Simulation summary

orthorhombic Ge2 Se1 Te1 in #26 (-3.6% uniaxial strain along [100]) was studied in rev-vdW-DF2, where its lattice parameter a equals 3.934 Å, its b-axis length equals 4.604 Å, its unit cell dimension c equals 11.44 Å, its ρ equals 5.638 g/cm^3, its average nearest-neighbor distance equals 2.626 Å and its minimum first-shell distance around Te equals 2.758 Å.
triclinic Ag1 Au2 I8 Li1 in #2 was studied in PBE+D3(BJ), where its lattice parameter a equals 4.317 Å, its b-axis length equals 7.113 Å, its unit cell dimension c equals 12.62 Å, its ρ equals 6.542 g/cm^3 and its average nearest-neighbor distance equals 2.715 Å.
When unstrained Nb1 P1 (Nb1 P1 type, room-temperature phase, I41md) is measured, a = 3.325, c = 11.38 Å. When unstrained Nb1 P1 (tetragonal, I41md) is measured, the density is 6.5 g/cm³ (298 K). tetragonal Nb1 P1 in #109 (+0.75% biaxial strain in the (110) plane) was studied in GGA-PBEsol, where its lattice parameter a equals 3.325 Å, its unit cell dimension c equals 11.39 Å, its ρ equals 6.539 g/cm^3, its average nearest-neighbor distance equals 2.521 Å, its minimum first-shell distance around P equals 2.521 Å and its longest P bond length in the first coordination shell equals 2.544 Å.
Experimentally, F3 In1 (R-3c) has a = 5.419, c = 14.43 Å (VF3 type). Within r²SCAN, rhombohedral F3 In1 in #167 is found to have a lattice parameter a of 5.246 Å.
Within GGA-PBE, tetragonal C5 Ta3 W2 in #139 is found to have a lattice parameter a of 3.137 Å, a unit cell dimension c of 22.24 Å, a ρ of 14.73 g/cm^3, an average nearest-neighbor distance of 2.208 Å, a minimum first-shell distance around W of 2.218 Å and a longest W bond length in the first coordination shell of 2.235 Å.
monoclinic Al1 N8 Sc6 Y1 in #12 (+0.8% uniaxial strain along [001]) was studied in GGA-PBE, where its lattice parameter a equals 10.12 Å, its b-axis length equals 4.558 Å, its unit cell dimension c equals 9.051 Å, its ρ equals 4.426 g/cm^3, its average nearest-neighbor distance equals 2.196 Å and its minimum first-shell distance around Sc equals 2.191 Å.
NaMgAlO3 in C2/c was studied in r²SCAN, where its lattice parameter a equals 5.507 Å, its b-axis length equals 9.622 Å, its unit cell dimension c equals 5.540 Å, its ρ equals 2.989 g/cm^3, its average nearest-neighbor distance equals 1.878 Å and its β (conventional cell) equals 112.2 °.
Measurements on unstrained Cr2GaC (P63/mmc) find a = 2.88, c = 12.61 Å and a density of 6.81 g/cm³ (theoretical density from lattice parameters). Within GGA-PBEsol, Cr2GaC MAX phase in P63/mmc (-1.5% uniaxial strain along [1-100]) is found to have a lattice parameter a of 2.808 Å, a unit cell dimension c of 12.45 Å, a ρ of 7.195 g/cm^3, an average nearest-neighbor distance of 2.105 Å, a minimum first-shell distance around C of 1.936 Å and a longest C bond length in the first coordination shell of 1.949 Å.